Calculated properties

In the lab, GaNb3 (Pm-3n) shows a volume of 17.21 Å³/atom (diffraction). Calculations on A15 GaNb3 in Pm-3n with MACE-MPA-0 (machine-learned potential) yield an average volume per atom of 17.3 Å^3/atom.
With MACE-MPA-0 (machine-learned potential), we obtain for HgCdSTe in P3m1 an average volume per atom of 31.7 Å^3/atom.